Relaxed structures from a DFT study of Pb on Hf's site in HfSiO4 (I41/amd)

They can include metastable forms and reference structures, such as a clean host or a free molecule. Learned potentials proposed many of the starting structures, and made any amorphous part.

A periodic cell (Hf15O64PbSi16), relaxed in r2SCAN with forces of up to 0.18 eV/Å left:
96
Lattice="6.5812 -6.5812 5.9708 6.5812 6.5812 5.9708 -6.5812 -6.5812 5.9708" pbc="T T T"
O -1.219 -1.646 2.657
O 1.22 -1.646 2.658
Si 0 -1.646 3.731
Hf 3.29 1.647 3.728
O 3.294 -2.861 4.142
O 3.294 -0.43 4.142
O 0 -2.865 4.805
O 0 -0.428 4.806
Hf 0 -4.935 5.232
Si 3.27 -1.646 5.216
O -4.506 -4.938 5.633
O -2.074 -4.933 5.64
O 2.075 -4.933 5.639
O 4.505 -4.938 5.632
O 2.075 1.641 5.639
O 4.506 1.647 5.631
O 2.055 -1.646 6.292
O 4.45 -1.646 6.341
Si -3.293 -4.935 6.717
Si 3.293 -4.935 6.716
Hf 0 -1.645 6.713
Pb 6.582 -1.647 6.719
Si 3.293 1.643 6.715
Hf 6.584 4.937 6.721
O 0 -6.151 7.136
O 6.581 -6.173 7.141
O 6.582 -3.777 7.092
O 0.001 -3.716 7.127
O 6.581 0.486 7.092
O 6.581 2.881 7.142
O -3.293 -6.154 7.792
O 3.294 -6.153 7.793
O -3.288 -3.722 7.8
O 3.288 -3.722 7.8
O 3.289 0.43 7.8
O 3.295 2.86 7.793
Hf -3.294 -8.228 8.2
Hf 3.293 -8.227 8.202
Si 6.582 -4.958 8.217
Si 0 -4.931 8.206
Hf 3.278 -1.646 8.222
Si 6.582 1.666 8.218
O -1.221 -8.227 8.6
O 1.221 -8.227 8.6
O -1.214 -1.647 8.623
O 1.214 -1.647 8.622
O 5.333 -1.646 8.693
O 7.829 -1.645 8.693
O -1.218 -4.921 9.283
O 1.218 -4.921 9.282
O 5.365 -4.935 9.291
O 7.797 -4.935 9.292
O 5.365 1.641 9.291
O 7.798 1.641 9.292
Si 0 -8.228 9.669
Hf 3.29 -4.935 9.704
Si 0.001 -1.646 9.701
Si 6.581 -1.647 9.734
Hf 3.289 1.641 9.704
Hf 9.875 1.643 9.699
O 3.289 -9.444 10.111
O 3.288 -7.011 10.112
O 3.274 -2.865 10.12
O 9.889 -2.864 10.121
O 3.275 -0.427 10.121
O 9.889 -0.428 10.121
O 0 -9.475 10.711
O 0 -6.98 10.711
O -0.001 -2.859 10.781
O 6.582 -2.867 10.804
O 0 -0.434 10.781
O 6.582 -0.426 10.804
Hf 0 -11.533 11.186
Si 3.312 -8.228 11.185
Hf 0.003 -4.923 11.185
Hf 6.581 -4.938 11.201
Si 3.285 -1.646 11.195
Si 9.878 -1.646 11.197
O 2.076 -4.935 11.604
O 4.507 -4.941 11.611
O 2.131 -8.228 12.309
O 4.527 -8.228 12.261
O 2.072 -1.647 12.276
O 4.505 -1.646 12.267
O 8.659 -1.646 12.268
O 11.092 -1.647 12.277
Si 3.289 -4.939 12.688
Hf 6.581 -1.648 12.687
O 6.582 -6.156 13.097
O 6.582 -3.724 13.108
O 3.292 -6.154 13.77
O 3.287 -3.72 13.764
Hf 3.303 -8.228 14.188
Si 6.581 -4.943 14.179
O 5.364 -4.953 15.255
O 7.8 -4.953 15.254

A periodic cell (Hf15O64PbSi16, charge +2), relaxed in r2SCAN with forces of up to 0.34 eV/Å left:
96
Lattice="6.5812 -6.5812 5.9708 6.5812 6.5812 5.9708 -6.5812 -6.5812 5.9708" pbc="T T T"
O -1.192 -1.698 2.631
O 1.234 -1.663 2.693
Si -0.009 -1.669 3.74
Hf 3.286 1.628 3.749
O 3.303 -2.849 4.146
O 3.258 -0.426 4.149
O -0.069 -2.87 4.836
O -0.079 -0.459 4.829
Hf -0.011 -4.948 5.228
Si 3.212 -1.639 5.217
O -4.515 -4.914 5.642
O -2.082 -4.918 5.644
O 2.065 -4.871 5.624
O 4.507 -4.914 5.632
O 4.523 1.61 5.635
O 2.081 1.641 5.652
O 1.997 -1.661 6.292
O 4.385 -1.577 6.354
Si -3.299 -4.907 6.726
Si 3.284 -4.9 6.703
Hf -0.024 -1.662 6.7
Si 3.305 1.633 6.724
Hf 6.619 4.916 6.75
Pb 6.395 -1.762 6.872
O 6.539 0.423 7.043
O 0.051 -6.162 7.135
O 6.62 -3.828 7.11
O 6.596 2.833 7.13
O 6.581 -6.204 7.155
O -0.068 -3.719 7.153
O 3.272 -6.132 7.749
O -3.275 -6.126 7.809
O -3.339 -3.678 7.807
O 3.309 -3.687 7.797
O 3.262 0.428 7.821
O 3.34 2.856 7.792
Hf 3.35 -8.219 8.133
Hf -3.279 -8.211 8.227
Si 6.596 -5.007 8.244
Si 0.011 -4.95 8.213
Si 6.566 1.604 8.202
Hf 3.228 -1.622 8.262
O 1.279 -8.4 8.544
O 1.201 -1.659 8.614
O 7.829 -1.668 8.625
O -1.199 -1.648 8.626
O -1.161 -8.118 8.707
O 5.319 -1.667 8.761
O -1.174 -5.036 9.34
O 7.804 -4.985 9.32
O 1.234 -4.876 9.283
O 5.377 -4.916 9.299
O 5.357 1.595 9.285
O 7.783 1.611 9.278
Si 0.115 -8.387 9.636
Hf 3.312 -4.879 9.68
Si 0.017 -1.646 9.71
Hf 3.281 1.648 9.709
Hf 9.858 1.669 9.703
Si 6.617 -1.662 9.752
O 3.426 -6.958 9.975
O 3.242 -9.419 10.103
O 9.929 -2.862 10.142
O 3.279 -2.837 10.142
O 3.264 -0.416 10.147
O 9.904 -0.424 10.14
O 0.663 -7.09 10.683
O -0.08 -9.472 10.799
O 0.008 -2.856 10.793
O 6.641 -2.88 10.811
O 0.021 -0.451 10.793
O 6.631 -0.437 10.803
Si 3.256 -8.126 11.036
Hf -0.007 -11.585 11.195
Hf 6.577 -4.954 11.218
Hf 0.035 -4.847 11.198
Si 3.309 -1.629 11.23
Si 9.91 -1.642 11.215
O 2.087 -4.911 11.601
O 4.507 -4.948 11.617
O 1.657 -7.714 11.658
O 4.182 -8.2 12.335
O 2.098 -1.644 12.315
O 4.536 -1.634 12.303
O 8.686 -1.644 12.26
O 11.131 -1.643 12.272
Si 3.292 -4.936 12.698
Hf 6.615 -1.657 12.674
O 6.567 -6.181 13.105
O 6.539 -3.735 13.115
O 3.229 -6.169 13.772
O 3.315 -3.72 13.784
Si 6.564 -4.961 14.183
Hf 3.365 -8.209 14.322
O 5.352 -4.982 15.265
O 7.779 -4.929 15.267

A periodic cell (Hf15O64PbSi16, charge -2), relaxed in r2SCAN with forces of up to 0.23 eV/Å left:
96
Lattice="6.5812 -6.5812 5.9708 6.5812 6.5812 5.9708 -6.5812 -6.5812 5.9708" pbc="T T T"
O -1.232 -1.645 2.685
O 1.233 -1.645 2.686
Si 0 -1.648 3.739
Hf 3.293 1.646 3.737
O 3.269 -2.866 4.133
O 3.276 -0.432 4.135
O -0.001 -2.881 4.792
O 0 -0.417 4.794
Hf -0.001 -4.932 5.244
Si 3.19 -1.65 5.213
O -4.498 -4.94 5.632
O 4.498 -4.941 5.631
O 4.499 1.644 5.63
O -2.073 -4.929 5.659
O 2.074 -4.93 5.657
O 2.075 1.631 5.656
O 1.943 -1.646 6.241
O 4.279 -1.659 6.37
Si -3.298 -4.933 6.725
Si 3.298 -4.933 6.724
Hf 0 -1.648 6.733
Pb 6.583 -1.647 6.727
Si 3.298 1.634 6.723
Hf 6.583 4.934 6.715
O 6.581 -3.949 7.081
O 0 -3.725 7.126
O 6.582 0.658 7.077
O 6.581 -6.287 7.208
O 0 -6.149 7.159
O 6.581 2.994 7.215
O -3.301 -6.158 7.792
O 3.3 -6.157 7.792
O -3.288 -3.733 7.819
O 3.289 -3.734 7.819
O 3.291 0.433 7.816
O 3.302 2.856 7.793
Hf -3.298 -8.232 8.203
Hf 3.298 -8.232 8.205
Si 6.582 -5.04 8.235
Si 0 -4.925 8.221
Hf 3.309 -1.65 8.22
Si 6.582 1.744 8.237
O -1.231 -8.231 8.567
O 1.231 -8.231 8.567
O -1.219 -1.65 8.636
O 1.219 -1.65 8.635
O 5.252 -1.646 8.881
O 7.91 -1.647 8.882
O 5.366 -4.96 9.316
O 7.797 -4.959 9.317
O -1.235 -4.881 9.269
O 1.234 -4.881 9.268
O 5.364 1.657 9.316
O 7.798 1.658 9.317
Si 0 -8.23 9.64
Hf 3.287 -4.935 9.713
Si 0 -1.649 9.71
Hf 3.285 1.636 9.712
Hf 9.876 1.637 9.708
Si 6.581 -1.648 9.78
O 3.314 -9.448 10.103
O 3.307 -7.013 10.105
O 3.235 -2.883 10.15
O 9.929 -2.883 10.149
O 3.233 -0.414 10.151
O 9.93 -0.415 10.151
O 0 -9.558 10.539
O 0 -6.9 10.537
O -0.001 -2.868 10.784
O 0 -0.429 10.783
O 6.581 -2.88 10.852
O 6.582 -0.419 10.856
Hf 0.002 -11.501 11.202
Si 3.392 -8.231 11.183
Hf 0.002 -4.957 11.198
Hf 6.58 -4.948 11.219
Si 3.276 -1.649 11.198
Si 9.886 -1.649 11.198
O 4.507 -4.95 11.628
O 2.082 -4.937 11.602
O 4.638 -8.227 12.211
O 2.302 -8.241 12.339
O 2.075 -1.65 12.293
O 11.087 -1.65 12.293
O 4.501 -1.649 12.261
O 8.662 -1.65 12.261
Si 3.283 -4.947 12.695
Hf 6.581 -1.651 12.696
O 6.582 -6.156 13.099
O 6.582 -3.73 13.128
O 3.29 -6.149 13.786
O 3.28 -3.724 13.763
Hf 3.271 -8.231 14.188
Si 6.581 -4.953 14.192
O 5.348 -4.996 15.24
O 7.815 -4.995 15.24

A periodic cell (Hf15O64PbSi16, charge -1, atomic moments summing to 0.9 μB), relaxed in r2SCAN with forces of up to 0.11 eV/Å left:
96
Lattice="6.5812 -6.5812 5.9708 6.5812 6.5812 5.9708 -6.5812 -6.5812 5.9708" pbc="T T T"
O -1.224 -1.646 2.664
O 1.225 -1.646 2.664
Si 0 -1.646 3.731
Hf 3.296 1.648 3.732
O 3.279 -2.864 4.132
O 3.279 -0.429 4.132
O 0 -2.871 4.798
O 0 -0.422 4.798
Hf 0 -4.934 5.236
Si 3.228 -1.646 5.208
O -4.503 -4.94 5.628
O -2.073 -4.93 5.644
O 2.073 -4.93 5.644
O 4.503 -4.94 5.629
O 2.073 1.637 5.644
O 4.503 1.647 5.629
O 2.002 -1.647 6.269
O 4.362 -1.646 6.352
Si -3.295 -4.932 6.716
Si 3.295 -4.932 6.717
Hf 0 -1.647 6.722
Pb 6.581 -1.645 6.715
Si 3.295 1.64 6.717
Hf 6.581 4.934 6.711
O 0.001 -6.15 7.143
O 6.582 -3.866 7.081
O 0 -3.719 7.124
O 6.582 0.574 7.08
O 6.582 -6.225 7.163
O 6.582 2.933 7.163
O -3.298 -6.154 7.789
O 3.297 -6.154 7.789
O -3.288 -3.725 7.805
O 3.288 -3.724 7.805
O 3.287 0.431 7.804
O 3.297 2.862 7.789
Hf -3.293 -8.228 8.197
Hf 3.294 -8.228 8.196
Si 6.582 -5 8.224
Si 0.001 -4.927 8.211
Hf 3.287 -1.646 8.218
Si 6.582 1.707 8.224
O -1.226 -8.228 8.583
O 1.226 -8.228 8.583
O -1.215 -1.646 8.625
O 1.216 -1.646 8.626
O 5.287 -1.647 8.784
O 7.876 -1.646 8.783
O -1.227 -4.9 9.272
O 1.228 -4.899 9.272
O 5.364 -4.949 9.301
O 7.799 -4.949 9.3
O 5.364 1.656 9.301
O 7.799 1.656 9.301
Si 0 -8.227 9.656
Hf 3.287 -4.933 9.701
Si 0 -1.646 9.702
Si 6.582 -1.646 9.747
Hf 3.288 1.641 9.701
Hf 9.876 1.641 9.703
O 3.303 -9.445 10.103
O 3.303 -7.01 10.103
O 3.254 -2.874 10.131
O 9.909 -2.874 10.131
O 3.254 -0.419 10.132
O 9.91 -0.418 10.132
O 0 -9.522 10.62
O 0.001 -6.933 10.62
O 0 -2.862 10.778
O 6.581 -2.873 10.821
O 0.001 -0.43 10.779
O 6.581 -0.42 10.821
Hf -0.001 -11.522 11.184
Si 3.354 -8.227 11.18
Hf -0.001 -4.932 11.184
Hf 6.582 -4.94 11.207
Si 3.282 -1.646 11.192
Si 9.882 -1.646 11.192
O 2.078 -4.934 11.599
O 4.508 -4.943 11.615
O 4.579 -8.227 12.241
O 2.221 -8.227 12.323
O 2.073 -1.646 12.28
O 4.505 -1.646 12.26
O 8.659 -1.646 12.26
O 11.09 -1.646 12.28
Si 3.286 -4.941 12.687
Hf 6.582 -1.646 12.687
O 6.582 -6.155 13.094
O 6.582 -3.723 13.114
O 3.294 -6.149 13.775
O 3.284 -3.72 13.76
Hf 3.296 -8.228 14.191
Si 6.582 -4.946 14.182
O 5.354 -4.974 15.242
O 7.809 -4.974 15.243

A periodic cell (Hf41O168PbSi42), relaxed in r2SCAN:
252
Lattice="-13.1625 0 5.9708 -6.5812 -13.1625 0 3.2906 3.2906 14.927" pbc="T T T"
O -4.443 -8.227 0.372
Si -3.292 -4.938 0.746
O -6.58 -10.366 1.122
O -6.581 -12.758 1.167
O -9.868 -12.734 1.825
O -3.285 -6.15 1.833
O -3.293 -3.719 1.825
Si -6.581 -11.546 2.248
Si -6.581 -4.907 2.247
Hf -3.29 -1.645 2.239
O -7.832 -8.227 2.726
O -5.329 -8.227 2.725
O -1.216 -1.651 2.653
O -5.363 -1.638 2.653
O -11.948 -11.516 3.321
O -7.798 -11.52 3.323
O -7.798 -4.933 3.322
O -5.365 -4.933 3.322
Hf -9.875 -11.518 3.733
Hf -9.876 -4.935 3.732
Hf -3.288 -4.934 3.731
Si -6.58 -1.641 3.732
Si -6.58 -8.227 3.764
O -9.871 -2.863 4.144
O -3.29 -2.861 4.144
O -3.289 -0.428 4.144
O -9.887 -9.445 4.156
O -9.888 -7.007 4.155
O -3.271 -7.008 4.155
O -13.161 -9.444 4.812
O -6.58 -9.446 4.839
O -13.161 -7.012 4.811
O -6.581 -7.007 4.838
O -6.581 -2.86 4.809
O -6.582 -0.427 4.813
O 0 -0.43 4.81
Hf -13.164 -11.517 5.226
Hf -6.581 -11.519 5.233
Si -9.872 -8.226 5.231
Hf -13.164 -4.942 5.225
Hf -6.582 -4.934 5.231
Si -9.871 -1.647 5.224
Si -3.29 -1.645 5.223
O -17.666 -11.523 5.631
O -15.236 -11.515 5.64
O -11.089 -11.518 5.639
O -8.656 -11.516 5.638
O -11.09 -4.935 5.639
O -8.657 -4.935 5.638
O -4.506 -4.935 5.636
O -2.073 -4.934 5.637
O -15.215 -8.227 6.298
O -11.086 -8.226 6.312
O -8.655 -8.226 6.309
O -4.503 -8.227 6.309
O -11.088 -1.65 6.303
O -8.655 -1.645 6.304
O -4.507 -1.644 6.302
O -2.074 -1.644 6.303
Si -16.454 -11.516 6.718
Si -9.872 -11.515 6.717
Hf -13.152 -8.228 6.72
Hf -6.579 -8.227 6.73
Si -9.873 -4.936 6.718
Si -3.29 -4.935 6.715
Hf -13.162 -1.658 6.718
Hf -6.581 -1.643 6.715
O -13.16 -10.301 7.133
O -6.581 -10.304 7.139
O -13.16 -6.156 7.132
O -6.584 -6.149 7.136
O -13.163 -3.726 7.13
O -6.584 -3.718 7.128
O -6.582 0.43 7.131
O 0.001 0.428 7.131
O -16.447 -10.304 7.804
O -9.87 -10.3 7.798
O -9.872 -6.151 7.798
O -3.291 -6.152 7.794
O -9.873 -3.72 7.798
O -3.291 -3.719 7.793
O -9.874 0.428 7.796
O -3.291 0.431 7.795
Si -13.162 -11.518 8.211
Hf -16.434 -8.227 8.225
Hf -9.867 -8.226 8.214
Hf -3.288 -8.229 8.21
Si -13.162 -4.94 8.211
Si -6.585 -4.932 8.209
Hf -9.872 -1.645 8.21
Hf -3.29 -1.643 8.206
Si 0.001 1.642 8.214
O -14.367 -8.229 8.625
O -11.939 -8.227 8.627
O -7.795 -8.226 8.627
O -5.363 -8.227 8.626
O -11.946 -1.652 8.624
O -7.797 -1.644 8.621
O -5.366 -1.644 8.62
O -1.215 -1.645 8.62
O -18.527 -11.52 9.294
O -14.377 -11.518 9.292
O -11.945 -11.516 9.29
O -14.377 -4.937 9.291
O -11.946 -4.938 9.29
O -7.799 -4.932 9.291
O -5.368 -4.932 9.284
O -1.216 1.642 9.292
O 1.218 1.642 9.292
Hf -16.45 -11.519 9.704
Hf -9.871 -11.515 9.701
Si -13.154 -8.228 9.707
Si -6.579 -8.227 9.706
Hf -9.873 -4.935 9.704
Hf -3.293 -4.935 9.69
Si -13.162 -1.648 9.702
Si -6.581 -1.643 9.701
Si 0 -1.645 9.701
O -16.435 -9.446 10.126
O -9.869 -9.441 10.117
O -9.869 -7.008 10.117
O -3.29 -7.014 10.112
O -9.871 -2.861 10.116
O -3.291 -2.857 10.11
O -9.871 -0.429 10.115
O -3.291 -0.425 10.108
O -13.158 -9.443 10.785
O -6.582 -9.444 10.783
O -13.159 -7.011 10.784
O -6.58 -7.01 10.783
O -13.162 -2.863 10.782
O -6.581 -2.859 10.78
O -6.583 -0.427 10.78
O 0.003 -0.429 10.781
Si -16.447 -8.227 11.202
Si -9.869 -8.224 11.197
Si -3.29 -8.232 11.189
Hf -13.162 -4.936 11.194
Hf -6.583 -4.934 11.188
Si -9.871 -1.645 11.195
Si -3.291 -1.639 11.188
Hf -6.58 1.645 11.196
Hf 0.001 1.644 11.195
O -17.668 -11.519 11.609
O -15.235 -11.52 11.609
O -11.089 -4.935 11.606
O -8.657 -4.934 11.61
O -4.511 -4.935 11.582
O -2.073 -4.936 11.581
O -4.506 1.649 11.607
O -2.074 1.65 11.607
O 2.076 1.641 11.607
O -15.232 -8.227 12.282
O -11.086 -8.225 12.276
O -8.654 -8.224 12.277
O -4.508 -8.245 12.265
O -11.088 -1.644 12.274
O -8.656 -1.645 12.275
O -4.509 -1.627 12.264
O -2.072 -1.626 12.264
Hf -13.159 -8.227 12.691
Hf -6.581 -8.23 12.689
Si -9.875 -4.934 12.687
Si -3.292 -4.936 12.656
Hf -13.162 -1.646 12.686
Hf -6.582 -1.641 12.686
Hf 0 -1.643 12.687
Si -9.87 1.643 12.688
Si -3.289 1.656 12.685
O -13.161 -10.301 13.102
O -6.582 -10.302 13.1
O -13.161 -6.152 13.098
O -6.583 -6.152 13.098
O -13.161 -3.719 13.098
O -6.583 -3.719 13.097
O -6.582 0.431 13.1
O 0.002 0.43 13.099
O -3.291 -6.187 13.695
O -3.292 -3.685 13.695
O -16.452 -10.303 13.767
O -9.871 -10.292 13.767
O -9.878 -6.15 13.766
O -9.878 -3.718 13.766
O -9.87 0.428 13.768
O -3.289 0.442 13.767
Hf -9.87 -8.22 14.181
Hf -3.29 -8.248 14.167
Si -13.164 -4.936 14.175
Si -6.609 -4.935 14.172
Hf -9.872 -1.646 14.18
Hf -3.29 -1.624 14.165
Si -6.58 1.646 14.181
Si 0.001 1.645 14.18
O -14.376 -8.228 14.595
O -11.945 -8.226 14.595
O -7.798 -8.222 14.596
O -5.368 -8.232 14.587
O -11.946 -1.645 14.592
O -7.798 -1.649 14.595
O -5.368 -1.639 14.586
O -1.213 -1.639 14.586
O -14.38 -4.936 15.251
O -11.951 -4.936 15.259
O -7.821 -4.935 15.253
O -5.43 -4.936 15.299
O -7.796 1.643 15.261
O -5.364 1.647 15.26
O -1.215 1.649 15.26
O 1.217 1.641 15.26
Si -13.161 -8.228 15.674
Si -6.579 -8.225 15.674
Hf -9.883 -4.934 15.674
Pb -3.29 -4.936 15.675
Si -6.58 -1.647 15.673
Hf -9.87 1.642 15.672
Hf -3.289 1.658 15.674
O -3.291 -2.796 16.048
O -16.451 -9.447 16.08
O -9.871 -9.436 16.087
O -9.875 -7.006 16.088
O -9.875 -2.862 16.087
O -9.872 -0.431 16.086
O -3.29 -0.404 16.093
O -13.159 -9.445 16.753
O -13.163 -7.011 16.753
O -6.587 -7.013 16.76
O -13.164 -2.861 16.751
O -6.587 -2.859 16.759
O -6.578 -0.429 16.751
Si -9.873 -8.222 17.168
Hf -13.166 -4.936 17.158
Hf -6.6 -4.936 17.182
Si -9.873 -1.646 17.166
Hf -6.579 1.643 17.166
O -11.094 -4.936 17.581
O -8.665 -4.936 17.579
O -8.654 1.64 17.578
O -4.506 1.652 17.58
O -15.234 -8.246 18.237
O -11.089 -8.225 18.247
O -11.089 -1.648 18.246
O -8.658 -1.646 18.246
Hf -13.162 -8.231 18.66
Si -9.878 -4.937 18.661
Si -9.871 1.635 18.656
O -13.162 -6.153 19.069
O -13.163 -3.72 19.068
O -6.58 2.859 19.071
O -9.872 0.421 19.737
O -9.871 2.849 19.738
Si -13.137 -4.936 20.144
O -11.946 -1.649 20.566

A periodic cell (Hf41O168PbSi42, charge -2), relaxed in r2SCAN:
252
Lattice="-13.1625 0 5.9708 -6.5812 -13.1625 0 3.2906 3.2906 14.927" pbc="T T T"
O -4.253 -8.23 0.401
Si -3.294 -4.936 0.748
O -6.581 -10.55 1.099
O -6.579 -12.91 1.245
O -9.851 -12.737 1.821
O -3.275 -6.135 1.849
O -3.309 -3.714 1.824
Hf -3.291 -1.643 2.241
Si -6.579 -11.647 2.254
Si -6.584 -4.8 2.253
O -1.228 -1.709 2.672
O -5.352 -1.57 2.675
O -7.906 -8.225 2.903
O -5.242 -8.227 2.902
O -7.792 -11.555 3.344
O -11.945 -11.526 3.318
O -7.797 -4.893 3.342
O -5.371 -4.897 3.341
Hf -9.868 -11.511 3.735
Hf -9.873 -4.938 3.735
Hf -3.299 -4.939 3.738
Si -6.578 -1.61 3.737
Si -6.573 -8.226 3.8
O -9.869 -2.858 4.141
O -9.924 -9.461 4.185
O -9.925 -6.987 4.187
O -3.222 -6.989 4.188
O -3.302 -2.862 4.151
O -3.277 -0.426 4.151
O -13.093 -9.449 4.795
O -13.093 -6.999 4.796
O -6.58 -2.837 4.808
O -6.582 -0.41 4.835
O -0.006 -0.449 4.812
O -6.572 -9.455 4.881
O -6.573 -6.997 4.88
Hf -13.157 -11.504 5.232
Hf -6.58 -11.517 5.233
Si -9.861 -8.225 5.231
Hf -13.161 -4.951 5.223
Hf -6.586 -4.933 5.23
Si -9.873 -1.648 5.226
Si -3.292 -1.644 5.226
O -17.65 -11.531 5.62
O -11.088 -11.533 5.646
O -8.652 -11.512 5.649
O -11.093 -4.914 5.646
O -8.66 -4.931 5.648
O -4.513 -4.934 5.647
O -15.226 -11.504 5.651
O -2.074 -4.917 5.65
O -15.058 -8.226 6.22
O -11.056 -8.228 6.337
O -8.643 -8.227 6.311
O -4.49 -8.227 6.314
O -11.085 -1.672 6.307
O -8.656 -1.645 6.304
O -4.508 -1.638 6.307
O -2.077 -1.648 6.309
Si -16.452 -11.516 6.72
Si -9.871 -11.515 6.721
Hf -13.109 -8.233 6.728
Hf -6.57 -8.226 6.729
Si -9.876 -4.933 6.723
Si -3.296 -4.932 6.721
Hf -13.166 -1.696 6.71
Hf -6.585 -1.638 6.715
O -13.137 -10.307 7.138
O -13.143 -6.168 7.138
O -13.17 -3.749 7.127
O -6.596 -3.711 7.126
O -6.584 0.426 7.144
O 0.001 0.425 7.132
O -6.579 -10.305 7.157
O -6.594 -6.147 7.152
O -16.433 -10.32 7.824
O -9.869 -10.302 7.805
O -9.875 -6.151 7.801
O -3.296 -6.15 7.797
O -9.87 -3.721 7.808
O -3.302 -3.713 7.796
O -9.881 0.419 7.79
O -3.289 0.43 7.796
Si -13.158 -11.52 8.218
Hf -16.459 -8.227 8.223
Hf -9.859 -8.225 8.213
Hf -3.285 -8.228 8.212
Si -13.165 -4.955 8.214
Si -6.596 -4.924 8.211
Hf -9.88 -1.647 8.211
Hf -3.294 -1.641 8.213
Si 0.002 1.636 8.219
O -14.363 -8.235 8.619
O -7.794 -8.225 8.627
O -5.361 -8.231 8.628
O -11.937 -1.709 8.647
O -7.804 -1.647 8.621
O -5.37 -1.639 8.622
O -1.219 -1.64 8.622
O -11.926 -8.233 8.653
O -18.527 -11.559 9.313
O -14.373 -11.522 9.296
O -11.942 -11.516 9.296
O -14.378 -4.936 9.295
O -11.949 -4.943 9.29
O -7.808 -4.924 9.297
O -5.375 -4.92 9.273
O -1.215 1.63 9.295
O 1.22 1.638 9.295
Hf -16.453 -11.511 9.708
Si -13.163 -8.233 9.708
Si -6.578 -8.23 9.705
Hf -9.878 -4.935 9.708
Hf -3.302 -4.934 9.697
Si -13.166 -1.672 9.707
Si -6.588 -1.64 9.699
Si -0.001 -1.64 9.7
Hf -3.288 1.646 9.704
O -9.857 -9.443 10.121
O -9.864 -7.008 10.119
O -3.292 -7.019 10.11
O -9.866 -2.863 10.126
O -3.294 -2.847 10.11
O -9.866 -0.43 10.112
O -3.294 -0.419 10.094
O -16.384 -9.464 10.161
O -6.598 -9.451 10.776
O -13.165 -9.447 10.789
O -13.167 -7.015 10.786
O -6.581 -7.009 10.775
O -13.165 -2.876 10.8
O -6.588 -2.855 10.776
O -6.599 -0.422 10.775
O 0.017 -0.423 10.776
Si -16.433 -8.225 11.206
Si -9.867 -8.225 11.197
Si -3.289 -8.241 11.188
Hf -13.174 -4.942 11.196
Hf -6.586 -4.932 11.189
Si -9.871 -1.64 11.197
Si -3.293 -1.627 11.188
Hf -6.582 1.644 11.2
Hf 0.003 1.645 11.2
O -4.524 -4.933 11.544
O -2.07 -4.933 11.544
O -17.666 -11.524 11.617
O -15.23 -11.537 11.618
O -11.107 -4.935 11.591
O -8.679 -4.933 11.614
O -4.507 1.648 11.609
O -2.075 1.645 11.608
O 2.078 1.651 11.608
O -4.527 -8.292 12.235
O -4.529 -1.575 12.236
O -2.056 -1.576 12.236
O -15.225 -8.226 12.301
O -11.091 -8.23 12.265
O -8.655 -8.218 12.279
O -11.093 -1.63 12.269
O -8.66 -1.637 12.281
Si -3.297 -4.934 12.627
Hf -13.161 -8.228 12.691
Hf -6.574 -8.223 12.685
Si -9.905 -4.93 12.685
Hf -13.164 -1.648 12.686
Hf -6.578 -1.644 12.686
Hf -0.007 -1.646 12.688
Si -9.868 1.64 12.691
Si -3.29 1.65 12.69
O -13.163 -10.299 13.103
O -6.59 -10.302 13.099
O -13.163 -6.153 13.099
O -6.622 -6.147 13.077
O -13.16 -3.718 13.103
O -6.62 -3.718 13.077
O -6.588 0.434 13.101
O 0.009 0.434 13.097
O -3.295 -6.267 13.523
O -3.295 -3.598 13.52
O -9.872 -10.277 13.749
O -9.943 -6.156 13.748
O -9.944 -3.702 13.745
O -16.448 -10.305 13.765
O -9.874 0.427 13.774
O -3.29 0.447 13.777
Hf -9.871 -8.205 14.179
Hf -3.289 -8.216 14.172
Si -13.179 -4.936 14.176
Si -6.711 -4.933 14.165
Hf -3.292 -1.651 14.169
Hf -9.876 -1.648 14.183
Si -6.582 1.648 14.183
Si 0 1.647 14.181
O -14.374 -8.23 14.6
O -11.947 -8.225 14.588
O -7.805 -8.211 14.604
O -5.382 -8.242 14.571
O -7.809 -1.652 14.604
O -11.95 -1.639 14.588
O -5.384 -1.624 14.571
O -1.201 -1.624 14.573
O -14.399 -4.934 15.236
O -7.978 -4.928 15.164
O -11.978 -4.934 15.27
O -5.615 -4.935 15.319
O -7.799 1.646 15.259
O 1.214 1.625 15.259
O -5.367 1.667 15.26
O -1.215 1.669 15.259
Si -13.157 -8.227 15.675
Si -6.578 -8.223 15.675
Hf -9.92 -4.925 15.684
Pb -3.287 -4.931 15.676
Si -6.581 -1.642 15.674
Hf -9.869 1.648 15.674
Hf -3.288 1.704 15.668
O -3.294 -2.602 16.021
O -16.449 -9.45 16.066
O -9.876 -9.406 16.079
O -9.892 -6.993 16.093
O -9.896 -2.848 16.087
O -9.878 -0.421 16.09
O -3.292 -0.239 16.182
O -13.16 -7.008 16.747
O -13.167 -2.858 16.745
O -6.569 -0.415 16.744
O -13.144 -9.443 16.751
O -6.595 -7.024 16.774
O -6.595 -2.84 16.774
Si -9.874 -8.205 17.173
Hf -13.175 -4.935 17.167
Hf -6.562 -4.933 17.173
Si -9.877 -1.636 17.169
Hf -6.572 1.651 17.17
O -11.084 -4.927 17.601
O -8.649 -4.929 17.555
O -8.652 1.647 17.578
O -4.515 1.719 17.602
O -15.216 -8.288 18.209
O -8.656 -1.628 18.241
O -11.086 -8.217 18.255
O -11.09 -1.646 18.25
Hf -13.167 -8.224 18.66
Si -9.84 -4.933 18.656
Si -9.868 1.647 18.66
O -13.127 -6.149 19.053
O -13.132 -3.719 19.054
O -6.584 2.863 19.08
O -9.872 0.414 19.723
O -9.869 2.85 19.747
Si -13.032 -4.935 20.14
O -11.939 -1.658 20.575
